First-principles data

Formula & Symmetry & Case & Method & Cell volume per atom [Å^3/atom] & measured \\
\hline
monoclinic Sb3TeS & No. 10 & 1 + 1 superlattice & GGA-PBEsol & 28 & - \\
WB2 & R-3m & - & GGA-PBEsol & 9 & WB2 (P6/mmm): volume 8.03 Å³/atom (diffraction) \\
orthorhombic InGaBiAs & No. 25 & 1 + 1 superlattice & GGA-PBEsol & 30 & - \\
orthorhombic PNBr2 & No. 36 & - & rev-vdW-DF2 & 28 & PNBr2 (Pnma): volume 26.67 Å³/atom (diffraction) \\
trigonal Ba3STe2 & No. 164 & - & PET-OMAD-S (machine-learned potential) & 38 & - \\
BeCu2SiSe4 & Amm2 & - & PET-MAD-S 1.6 (machine-learned potential) & 20 & - \\
tetragonal MoWFe2Pt4 & No. 123 & 1 + 1 superlattice & mBEEF & 14 & - \\
hexagonal ZrS & No. 194 & - & GFN1-xTB (tight binding) & 20 & ZrS (P4/nmm): volume 19.88 Å³/atom (diffraction) \\
tetragonal TiGeO4 & No. 141 & - & MACE-MPA-0 (machine-learned potential) & 11 & - \\
EuHCl & P4/nmm & - & r²SCAN & 18 & - \\
CaCu2O3 & Pmmn & - & r²SCAN & 12 & - \\
cubic antiperovskite Sr3SiO & Pm-3m & - & r2SCAN+rVV10 & 25 & Sr3SiO (Pnma): volume 25.54 Å³/atom (diffraction) \\